Formula; Symmetry; System; Functional; Remark; Result; lab value
α-Bi2O3; P21/c; +1.6% biaxial strain in the (001) plane, other dimensions held; DFT (PBEsol); -; "lowest optical-branch frequency at the BZ center (negative for an imaginary mode) 39.00 1/cm; ⟨ε∞⟩ 6.684; orientationally averaged refractive index in the long-wavelength limit 2.585"; unstrained Bi2O3 (α (bismite), P21/c): refractive index 2.42 (at 589 nm)
Ir1 Nb2 Pd1; P4/mmm; -; WC; -; formation enthalpy -0.46 eV/atom; -
Br2 F1 Y1; Immm; -; SCAN+rVV10; -; calculated energy gap 4.00 eV; -
Ni1 Ta2; P4/nmm; -; DFT (PBEsol); -; lowest optical-branch frequency at the BZ center (negative for an imaginary mode) 78.31 1/cm; -
MgZn2S3; P3m1; at 0.5 GPa; DFT (r2SCAN); -; "unit-cell edge length a 3.859 Å; c 9.483 Å; density 3.411 g/cc; mean distance to the closest neighbouring atom 2.344 Å; minimum first-shell distance around Mg 2.394 Å; maximum first-shell Mg–neighbour separation r_max 2.443 Å"; -
Cd2YSbO6; R3; -; DFT (r2SCAN); -; volume per atom 13.2 Å3/atom; -
Ag3 Cu1 Ti2; P-6m2; under biaxial strain of -0.75% in the (11-20) plane; DFT (PBEsol); -; "average DOS within approximately ±0.2 eV of the Fermi level 0.737 states/eV per atom; strain energy per atom 1.380 meV per atom; avg. in-plane stress (+ = tension) -1.899 GPa"; -
In2 S2 Se1; I4_1md; -; hybrid DFT (HSE06); -; electron effective mass m* 0.28 m_0; -
Ge1 Si3; P-4m2; under biaxial strain of +1.5% in the (001) plane; Tersoff (force field); -; volume per atom 21.0 Å3/atom; -
TiMoGe4; C2/m; on the lattice of VMoGe4; GAM; -; average DOS within approximately ±0.2 eV of the Fermi level 0.317 states/eV per atom; -
Pb4 S1 Sn1 Te4; R-3m; under biaxial strain of +2% in the (10-10) plane; hybrid DFT (HSE06); -; "calculated direct band gap 0.823 eV; strain energy per atom 5.812 meV per atom; avg. in-plane stress (+ = tension) 1.420 GPa"; -
Al6 As4 Ga1 P3; R3m; -; hybrid DFT (HSE06); -; calculated energy gap 1.84 eV; -
3R-MoS2; -; -; GFN1-xTB (tight binding); "doubtful: it relaxed to a cell whose proportions differ from the given one's by over 8%; without LO-TO splitting"; maximum zone-center phonon frequency (no LO-TO splitting) 403 1/cm; MoS2 (P63/mmc): highest zone-centre phonon 470 cm⁻¹ (300 K, infrared reflectivity)
Cr1 Nb5; Cmmm; under 10 GPa pressure; DFT (r2SCAN); -; "maximum first-shell Cr–neighbour separation r_max 2.806 Å; dilatation ΔV/V -4.906 %"; -
MoRu4Co; R3; +1.6% biaxial strain in the (0001) plane; DFT (PBEsol); -; lowest optical-branch frequency at the BZ center (negative for an imaginary mode) 148.1 1/cm; -
Cd2 Sc1 Zn1; F-43m; -; vdW-DF3-opt2; -; "average DOS within approximately ±0.2 eV of the Fermi level 0.378 states/eV per atom; average Fermi velocity 6.750 10⁵ m/s"; -
Ag1 Al5 Se8; F-43m; -; PET-MAD-S 1.6 (machine-learned potential); -; "VRH Poisson's ratio 0.341; longitudinal wave velocity of the polycrystalline aggregate 4.780 km s⁻¹; S-wave velocity of the polycrystalline material 2.349 km s⁻¹; θD from the mean sound velocity 280.8 K"; -
ZrCoNiSi2; I-4m2; +1% uniaxial strain along [001]; hybrid DFT (HSE06); -; volume per atom 13.7 Å3/atom; -
Se1 Te1 Zn2; P4/mmm; -; PET-OMat-S (machine-learned potential); -; bulk modulus B0 65 GPa; -
tetragonal SiS2; I-42d; -; DFT (r2SCAN); -; "unit-cell edge length a 5.554 Å; c 8.696 Å; density 2.283 g/cc; mean distance to the closest neighbouring atom 2.138 Å; mean bond length at the S site for 2-fold coordination 2.138 Å"; "a = 5.42, c = 8.718 Å (X-ray diffraction); SiS2 (orthorhombic, Ibam): density 2.04 g/cm³"
Ge1 Mg1 O6 Sc2; R-3; with the lattice vectors of MgY2GeO6; hybrid DFT (HSE06); -; calculated direct band gap 6.188 eV; -
YNbS4; I41/a; -; TM; -; volume per atom 22.5 Å3/atom; -
Al1 As5 Ga1 In3; Cm; under 4 GPa pressure; PET-OMat-S (machine-learned potential); -; volume per atom 25.4 Å3/atom; -
C1 Ge1 Si2; Pmm2; uniaxial strain ε = -1.5% along [010]; DFT (PBEsol); -; "density 3.819 g/cc; mean distance to the closest neighbouring atom 2.072 Å"; -
Ag1 Sb1 Sr2; R-3m; -; PET-OMat-S (machine-learned potential); -; volume per atom 31.8 Å3/atom; -
VFe2; Immm; -; DFT (PBEsol); doubtful; calculated energy gap 0.00 eV; -
NbTi2Mo; Fm-3m; -; HSE12s+SOC; -; "average DOS within approximately ±0.2 eV of the Fermi level 1.646 states/eV per atom; average Fermi velocity 4.196 10⁵ m/s"; -
B2 W1; R-3m; -; RPA@r²SCAN; -; formation enthalpy -0.34 eV/atom; -
Mg2 Mo1 Pt3; P4/mmm; -; DFT (PBEsol); -; "elastic stiffness coefficient c33 246.3 GPa; elastic stiffness coefficient c44 99.92 GPa; isotropically averaged Drude plasma energy 5.700 eV; bare in-plane plasma frequency ωp,ab 6.203 eV; Drude plasma energy ħω_p along the c axis 4.531 eV; orientationally averaged ρλ figure of merit 11.41 10⁻¹⁶ Ω m²"; -
TlO3Br; R3m; -; DFT (PBEsol); -; volume per atom 17.4 Å3/atom; -
Ag1 Er1 Te2; R-3m; -; DFT (LDA); -; net magnetization 0.68 Bohr magnetons per atom; -
Ga1 Pd1 Rh1 Ti1; I-4m2; -; DFT (PBEsol); -; "average DOS within approximately ±0.2 eV of the Fermi level 0.509 states/eV per atom; average Fermi velocity 2.222 10⁵ m/s; arithmetic mean of the Voigt and Reuss shear moduli 68.88 GPa; polycrystalline Young's modulus (Hill) 185.4 GPa; elastic stiffness coefficient c11 243.7 GPa; elastic stiffness coefficient c12 189.6 GPa"; -